According to OFR2, BaHfSn2O6 [P4mm] (remark: doubtful) has a hole effective mass (harmonic mean over directions) of 1.808 mₑ. According to HSE06+D3(BJ), C13H10N4O5 [C2] (remark: doubtful) has a hole effective mass (harmonic mean over directions) of 3.467 mₑ. According to LDA, C18H10Cl2O2S2 [P-1] (remark: doubtful) has a hole effective mass (harmonic mean over directions) of 5.981 mₑ. At the PBEsol level, NiAg2Mn2O6 [R-3] (remark: not the ground state; doubtful) shows a hole effective mass (harmonic mean over directions) of 4.800 mₑ. At the LDA level, FeNb2S6 [Cm] (-1.6% uniaxial strain along [010]) (remark: doubtful) shows a hole effective mass (harmonic mean over directions) of 2.474 mₑ. According to r2SCAN, Rb2PbS2 [Ibam] has a hole effective mass (harmonic mean over directions) of 2.933 mₑ. According to mBJ, Cs4Ag2AsBi [Amm2] has a hole effective mass (harmonic mean over directions) of 1.771 mₑ. At the PBEsol level, BAlN2 [Pca21] (-1.5% biaxial strain in the (001) plane) shows a hole effective mass (harmonic mean over directions) of 0.673 mₑ, a strain energy of 7.066 meV atom⁻¹ and a mean in-plane normal stress in the tension-positive convention of -9.675 GPa. According to LDA, BN [P-6m2] (+1% uniaxial strain along [1-100]) (remark: doubtful) has a hole effective mass (harmonic mean over directions) of 1.333 mₑ. At the r²SCAN+D3(BJ) level, ZrP2O6Cl2 [P-3m1] (remark: doubtful) shows a hole effective mass (harmonic mean over directions) of 4.523 mₑ. According to r²SCAN+SOC, KLuTe2 [P63/mmc] has a hole effective mass (harmonic mean over directions) of 0.341 mₑ. At the GLLB-SC level, RhC6N6H3 [P-31m] (+2.4% biaxial strain in the (0001) plane, other dimensions held) shows a hole effective mass (harmonic mean over directions) of 3.706 mₑ. According to r²SCAN+rVV10, HfPtS3Te [P3m1] (+3% uniaxial strain along [0001]) (remark: doubtful) has a hole effective mass (harmonic mean over directions) of 2.204 mₑ. At the AK13 level, NO2 [P-1] (at 1.5 GPa) (remark: doubtful) shows a hole effective mass (harmonic mean over directions) of 2.341 mₑ. According to r2SCAN, SrHOBr [P63mc] has a hole effective mass (harmonic mean over directions) of 1.376 mₑ, a polycrystalline shear modulus in the Voigt-Reuss-Hill approximation of 16.03 GPa, a modulus of elasticity (Hill average) of 42.05 GPa, an elastic modulus C11 of 65.92 GPa and an elastic modulus C12 of 30.46 GPa. According to TASK, 2H-WSe2 (+3.38% shear strain between [11-20] and [1-100]) has a hole effective mass (harmonic mean over directions) of 0.787 mₑ. In experiments on WSe2 (monolayer, P63/mmc), the hole mass is 0.45 m_e (monolayer, temperature dependence of Shubnikov-de Haas oscillation amplitude). According to OFR2, Zn2HfSiO6 [R3] has a hole effective mass (harmonic mean over directions) of 2.874 mₑ. According to HSE06, β-TaNO [P21/c] (at 20 GPa) (remark: doubtful) has a hole effective mass (harmonic mean over directions) of 1.336 mₑ. According to PBEsol, LaSO [Cmce] (-2.4% biaxial strain in the (010) plane) (remark: doubtful) has a hole effective mass (harmonic mean over directions) of 0.996 mₑ. According to LDA, SrSbS4 [P-1] (+3% biaxial strain in the (001) plane, other dimensions held) has a hole effective mass (harmonic mean over directions) of 1.424 mₑ. At the r2SCAN level, K2Li2SeTe [P4mm] (remark: doubtful: two programs disagree under PBEsol) shows a hole effective mass (harmonic mean over directions) of 0.789 mₑ. At the r2SCAN level, BaAg2SiS3Se [Cmm2] shows a hole effective mass (harmonic mean over directions) of 0.510 mₑ and a relative energy E_rel (reference: Cm ordering) of 1.354 meV atom⁻¹. At the mBJ level, alpha-oxygen (O) (at 4.5 GPa) (remark: doubtful) shows a hole effective mass (harmonic mean over directions) of 5.284 mₑ. According to SCAN+rVV10, Sr2CdZnO2Te2 [P3m1] has a hole effective mass (harmonic mean over directions) of 0.351 mₑ. According to r²SCAN+D3(BJ)-ATM+SOC, C4H5Cl3O3 [P-1] (at 6 GPa) has a hole effective mass (harmonic mean over directions) of 2.760 mₑ. At the HSE06 level, AgAlHBr3 [P1] (remark: doubtful) shows a hole effective mass (harmonic mean over directions) of 2.033 mₑ. According to GFN1-xTB (tight binding), MoSSe [Pm] (remark: doubtful: it relaxed to a cell whose proportions differ from the given one's by over 8%) has a hole effective mass (harmonic mean over directions) of 1.294 mₑ. According to PBEsol, icosahedral boron arsenide (B6As) (+1.5% shear strain between [0001] and [11-20]) (remark: doubtful) has a hole effective mass (harmonic mean over directions) of 0.748 mₑ. According to AK13, Sn4GeSSe9 [Cm] has a hole effective mass (harmonic mean over directions) of 0.524 mₑ. According to sX-LDA, C16H30Si2 [P-1] (at 1.5 GPa) (remark: doubtful) has a hole effective mass (harmonic mean over directions) of 2.854 mₑ. According to PBEsol, Y2GaAlN4 [C2/m] (+0.5% uniaxial strain along [010]) has a hole effective mass (harmonic mean over directions) of 0.520 mₑ, a strain energy of 0.131 meV atom⁻¹ and a uniaxial normal stress (compression negative) of 0.770 GPa. At the LDA level, ZrTiO4 [P-421m] shows a hole effective mass (harmonic mean over directions) of 2.304 mₑ.